According to GGA-PBE, HfNbGe2 (P4/mmm, #123) has a density of states within about 0.2 eV of the Fermi energy of 0.620 states/eV per atom and an average band velocity magnitude at E_F of 4.034 10⁵ m/s.
At the GGA-PBEsol level, LiIn (Pm-3m, #221) shows a density of states within about 0.2 eV of the Fermi energy of 0.294 states/eV per atom, a Drude ħω_p (rms average over x, y and z) of 8.019 eV and an orientationally averaged ρλ figure of merit of 9.783 10⁻¹⁶ Ω m².
According to GGA-PBE, TaRuCo2 (P4/mmm, #123) has a density of states within about 0.2 eV of the Fermi energy of 1.060 states/eV per atom and an average band velocity magnitude at E_F of 3.132 10⁵ m/s.
At the r²SCAN level, alpha-ditantalum carbide (P-3m1, #164) (+3% uniaxial strain along [0001]) shows a density of states within about 0.2 eV of the Fermi energy of 0.222 states/eV per atom, an energy relative to the unstrained structure of 17.08 meV/atom and an axial stress under uniaxial loading (tensile positive) of 12.91 GPa.
As measured, unstrained Ta (Im-3m) has a plasma energy of 7.2 eV (295 K, Drude fit) and a plasma energy of 6.2 eV. At the r²SCAN level, Ta (Im-3m) (+0.5% biaxial strain in the (001) plane) shows a density of states within about 0.2 eV of the Fermi energy of 1.258 states/eV per atom, an average band velocity magnitude at E_F of 6.148 10⁵ m/s, a Drude ħω_p (rms average over x, y and z) of 8.816 eV, an ab-plane unscreened plasma frequency of 8.768 eV, an intraband plasma frequency ω_p (E ∥ c) of 8.910 eV and an orientationally averaged ρλ figure of merit of 4.351 10⁻¹⁶ Ω m².
In experiments on unstrained TaC (Fm-3m), the plasma energy is 7.9 eV (fit to optical phase data). At the GGA-PBE level, rock-salt tantalum(IV) carbide (Fm-3m, #225) (+2.4% uniaxial strain along [001]) shows a density of states within about 0.2 eV of the Fermi energy of 0.325 states/eV per atom, an average band velocity magnitude at E_F of 9.309 10⁵ m/s, a Drude ħω_p (rms average over x, y and z) of 8.047 eV, an ab-plane unscreened plasma frequency of 8.109 eV, an intraband plasma frequency ω_p (E ∥ c) of 7.921 eV and an orientationally averaged ρλ figure of merit of 7.182 10⁻¹⁶ Ω m².
According to SCAN, alpha-Ti (P63/mmc) (at 5 GPa) has a density of states within about 0.2 eV of the Fermi energy of 0.882 states/eV per atom and an average band velocity magnitude at E_F of 3.080 10⁵ m/s.
According to r²SCAN, Zr2Ga (I4/mcm, #140) (on the lattice of Zr2Ni) has a density of states within about 0.2 eV of the Fermi energy of 0.749 states/eV per atom, a Drude ħω_p (rms average over x, y and z) of 4.114 eV, an ab-plane unscreened plasma frequency of 3.635 eV, an intraband plasma frequency ω_p (E ∥ c) of 4.933 eV, an orientationally averaged ρλ figure of merit of 12.89 10⁻¹⁶ Ω m² and a bulk resistivity × MFP, basal plane of 15.73 10⁻¹⁶ Ω m².
According to GGA-PBE, TiMoC (I-4m2, #119) has a density of states within about 0.2 eV of the Fermi energy of 0.609 states/eV per atom.
According to WC, hcp Cd (P63/mmc) (at 2 GPa) has a density of states within about 0.2 eV of the Fermi energy of 0.220 states/eV per atom and an average band velocity magnitude at E_F of 14.22 10⁵ m/s.
According to r²SCAN, NaTl-type NaIn has a density of states within about 0.2 eV of the Fermi energy of 0.164 states/eV per atom, an average band velocity magnitude at E_F of 7.047 10⁵ m/s, a Drude ħω_p (rms average over x, y and z) of 2.928 eV and an orientationally averaged ρλ figure of merit of 45.59 10⁻¹⁶ Ω m².
At the optB88-vdW level, Nb2Hf2C3 (I4/mmm, #139) shows a density of states within about 0.2 eV of the Fermi energy of 0.644 states/eV per atom.
At the PW91 level, Rh2CuAl (Pmm2, #25) shows a density of states within about 0.2 eV of the Fermi energy of 0.549 states/eV per atom and an average band velocity magnitude at E_F of 4.557 10⁵ m/s.
At the GGA-PBE level, CsCl-type ScRu shows a density of states within about 0.2 eV of the Fermi energy of 0.935 states/eV per atom and an average band velocity magnitude at E_F of 5.157 10⁵ m/s.
At the r²SCAN level, Hf2TiCN2 (P-3m1, #164) shows a density of states within about 0.2 eV of the Fermi energy of 0.334 states/eV per atom, a shear modulus (VRH average) of 188.8 GPa, a VRH Young's modulus of 458.2 GPa, an elastic modulus C11 of 513.8 GPa, an elastic modulus C12 of 137.8 GPa and an elastic modulus C13 of 149.2 GPa.
At the GGA-PBEsol level, WSiN2 (P3m1, #156) shows a density of states within about 0.2 eV of the Fermi energy of 0.089 states/eV per atom, a shear modulus (VRH average) of 124.2 GPa, a VRH Young's modulus of 327.2 GPa, an elastic modulus C11 of 447.0 GPa, an elastic modulus C12 of 285.2 GPa and an elastic modulus C13 of 169.5 GPa.
At the PW91 level, hcp Y (P63/mmc) shows a density of states within about 0.2 eV of the Fermi energy of 1.951 states/eV per atom and an average band velocity magnitude at E_F of 2.579 10⁵ m/s.
At the GGA-PBEsol level, A15 Zr3Au (Pm-3n) shows a density of states within about 0.2 eV of the Fermi energy of 1.053 states/eV per atom.
Experiment gives NiSi2 (Fm-3m) at ambient pressure a plasma energy of 4.6 eV (Drude fit to optical constants). At the GGA-PBEsol level, nickel disilicide (Fm-3m, #225) (at 8 GPa) shows a density of states within about 0.2 eV of the Fermi energy of 0.289 states/eV per atom, an average band velocity magnitude at E_F of 6.282 10⁵ m/s, a Drude ħω_p (rms average over x, y and z) of 5.356 eV and an orientationally averaged ρλ figure of merit of 13.21 10⁻¹⁶ Ω m².
According to GGA-PBEsol, InCu2Sn (P-6m2) has a density of states within about 0.2 eV of the Fermi energy of 0.333 states/eV per atom, an average band velocity magnitude at E_F of 10.83 10⁵ m/s, a shear modulus (VRH average) of 33.57 GPa, a VRH Young's modulus of 89.83 GPa, an elastic modulus C11 of 122.1 GPa and an elastic modulus C12 of 86.71 GPa.
According to DFT-LDA, B2 YCu has a density of states within about 0.2 eV of the Fermi energy of 0.573 states/eV per atom and an average band velocity magnitude at E_F of 5.943 10⁵ m/s.
At the DFT-LDA level, AlB2-type vanadium diboride (P6/mmm, #191) (at 15 GPa) shows a density of states within about 0.2 eV of the Fermi energy of 0.360 states/eV per atom, an average band velocity magnitude at E_F of 5.350 10⁵ m/s, a Drude ħω_p (rms average over x, y and z) of 6.478 eV, an ab-plane unscreened plasma frequency of 6.187 eV, an intraband plasma frequency ω_p (E ∥ c) of 7.025 eV and an orientationally averaged ρλ figure of merit of 6.829 10⁻¹⁶ Ω m².
At the r²SCAN level, Li5Zn2 (R-3m, #166) shows a density of states within about 0.2 eV of the Fermi energy of 0.410 states/eV per atom.
At the DFT-LDA level, CSi3 (P3m1, #156) shows a density of states within about 0.2 eV of the Fermi energy of 0.221 states/eV per atom and an average band velocity magnitude at E_F of 5.575 10⁵ m/s.